Simulation summary

Task: estimate the PBEsol result for Eu_{Sr} in Ba3SrPt in R-3m (1 of 7 replaced).
Answer: spin polarisation near the Fermi level 9.10 %, net spin moment of the cell 7.456 μB and largest spin moment on one atom 7.224 μB

Q: What does PBEsol give for a (010) film of Cr2O3 (approx. thickness 8 Å, Mn instead of the outermost Cr) (remark: doubtful)?
A: The spin polarisation near the Fermi level is 90.39 %.

Task: estimate the r2SCAN result for Mn_{V} in B2 VRu in Pm-3m (1 of 16 replaced).
Answer: spin polarisation near the Fermi level 56.05 % and largest spin moment on one atom 3.884 μB

Q: What does PBEsol give for Co substituting for Ir in fcc Ir in Fm-3m (6.25% Co)?
A: The spin polarisation near the Fermi level is -2.05 %.

Task: estimate the PBEsol result for Cu_{i}[0] in Ba2SrReO6 in C2/m (calculated in a cell of 30 atoms) (remark: doubtful: a missing or small moment may come from starting with too little spin, or none).
Answer: spin polarisation near the Fermi level 10.08 %

Q: What does vdW-DF-C09 give for Co2Ag2Cu (11-20) in R3m (8.0 Å thick) (remark: doubtful)?
A: The spin polarisation near the Fermi level is -64.79 %.

Task: estimate the LDA result for Sr2FeO3Br in P4/nmm (remark: doubtful: differences from other cells or methods may come from unequal k-meshes, smearings or other settings).
Answer: spin polarisation near the Fermi level -72.86 %

Q: What does mBEEF give for a neutral Ag vacancy (next to 10 Ag and 2 Cr) in CrAg8 in I4/mmm (27-atom cell) (remark: doubtful)?
A: The spin polarisation near the Fermi level is -9.15 %.

Q: What does HSE06 give for Co2Ni3Cu2 in Cm (remark: doubtful: the run may have ended in a false, metastable or unconverged electronic or spin state)?
A: The spin polarisation near the Fermi level is -32.42 %.

Task: estimate the PBEsol result for MnAuCuAl (110) in F-43m (8.6 Å thick) (remark: doubtful).
Answer: spin polarisation near the Fermi level -17.13 %

Task: estimate the PBEsol result for CePd2Ge2 in I4/mmm.
Answer: spin polarisation near the Fermi level 37.70 % and largest spin moment on one atom 0.496 μB
In experiments on it, the ordered moment is 0.85 μB (for Ce, at 1.8 K, by neutron diffraction, on a polycrystal).

Q: What does r2SCAN give for the (110) surface of Pt3Ni5 in P4/mmm (3.8 Å film)?
A: The spin polarisation near the Fermi level is -65.28 % and the largest spin moment on one atom is 1.165 μB.

Task: estimate the r2SCAN+rVV10 result for Te_{As} in BaMn2PAs in I4mm (1 of 5 replaced).
Answer: spin polarisation near the Fermi level -27.94 %, net spin moment of the cell 43.59 μB and largest spin moment on one atom 4.028 μB

Task: estimate the BEEF-vdW result for the (110) surface of Fe3PtPd2 in Pmmm (6.5 Å film) (remark: doubtful).
Answer: spin polarisation near the Fermi level -61.92 %

Task: estimate the r2SCAN result for BaSrFeO4 in Cmcm (remark: doubtful).
Answer: spin polarisation near the Fermi level 21.94 %

Task: estimate the HISS result for CoAgCu4 (110) in P4mm (7.3 Å thick) (remark: doubtful).
Answer: spin polarisation near the Fermi level -3.45 %

Q: What does vdW-DF2 give for RuPd2Pt6 in Immm?
A: The spin polarisation near the Fermi level is -2.71 %.

Task: estimate the r2SCAN result for MnCu2Ge in Cmcm.
Answer: spin polarisation near the Fermi level -19.04 %, largest spin moment on one atom 3.786 μB and energy of mixing from Mn3Ge and Cu3Ge in the P63/mmc structure -40.21 meV/atom

Task: estimate the r2SCAN+rVV10 result for ScCo2 (10-10) in P6_3/mmc (4.1 Å thick).
Answer: spin polarisation near the Fermi level -15.59 % and largest spin moment on one atom 1.841 μB

Task: estimate the r2SCAN result for Pb_{Ge} (site 1 of 2) in Fe2AlGe in Pm-3m (1 of 8 replaced) (remark: doubtful).
Answer: spin polarisation near the Fermi level -19.71 %, net spin moment of the cell 2.36 μB and largest spin moment on one atom 1.217 μB

Q: What does HSEsol give for Cu_{Zn} in SrLa3Zn2 in P4/mmm (1 of 8 replaced) (remark: doubtful: the run may have ended in a false, metastable or unconverged electronic or spin state)?
A: The spin polarisation near the Fermi level is 9.56 %, the net spin moment of the cell is 4.306 μB and the largest spin moment on one atom is 0.193 μB.

Task: estimate the r2SCAN result for the (11-20) surface of CoCuAl5 in R3m (4.2 Å film) (remark: doubtful).
Answer: spin polarisation near the Fermi level -12.42 %

Q: What does r2SCAN+D3(BJ) give for Ta2WVS8 in P-6m2?
A: The spin polarisation near the Fermi level is -15.59 % and the largest spin moment on one atom is 1.004 μB.

Task: estimate the HSE06 result for Fe_{Pd} in Pt5Pd in P4/mmm (1 of 4 replaced).
Answer: spin polarisation near the Fermi level -51.24 % and largest spin moment on one atom 3.823 μB